Computed values

Ge3 Si1 (space group P4̄m2) by GW (G0W0 from PBE) => calculated bandgap 0.72 eV
A15 Nb3Sn (space group Pm-3n) by rVV10 => calculated bandgap 0.00 eV; vs experiment: band gap 0 eV (A15, a metal, no gap)
B3 AlAs, -3% strain along the [111] axis, no transverse cell relaxation by HSE06@PBE => calculated bandgap 1.84 eV; vs experiment: unstrained AlAs (zincblende, F-43m): band gap 2.15 eV (300 K, indirect, excitonic gap, photoluminescence)
antifluorite Li2S (space group Fm-3m), -2.4% biaxial strain in the (111) plane by PBE => calculated bandgap 3.29 eV
LiScS2 (space group R-3m) by PBE0 => calculated bandgap 3.15 eV
alpha′-Ag3In (space group Pm-3m), at 7.5 GPa by rev-vdW-DF2 => calculated bandgap 0.00 eV
3C-AlN by LDA => calculated bandgap 3.22 eV; vs experiment: band gap 5.34 eV (zinc blende, indirect)
HfMoCN (space group P3m1) by r²SCAN+D3(BJ)-ATM => calculated bandgap 0.00 eV
Ca1 F8 Sr3 (space group Pm3̄m) by PBE0@PBE => calculated bandgap 9.87 eV
Au4 Bi1 Pb1 (space group F4̄3m) by r2SCAN => calculated bandgap 0.00 eV
alpha-NaFeO2-type KBiS₂ by WC => calculated bandgap 1.36 eV; vs experiment: band gap 1.55 eV (powder, diffuse reflectance)
Ag1 Sn3 (space group P6̄m2) by optB88-vdW => calculated bandgap 0.00 eV
rock-salt BaS, (111) plane strained biaxially by -0.75% by PBE0 => calculated bandgap 3.93 eV; vs experiment: unstrained BaS (rock salt, Fm-3m): band gap 3.8 eV (indirect)
BaAg2S2 (space group P-3m1) by HSE06 => calculated bandgap 2.03 eV
As1 Li3 (space group P6₃/mmc), +2% axial strain in the [0001] direction by PBEsol => calculated bandgap 0.55 eV
zinc-blende GaSb (space group F4̄3m) by RPBE+D3 => calculated bandgap 0.23 eV; vs experiment: band gap 0.7 eV (cubic, 300 K)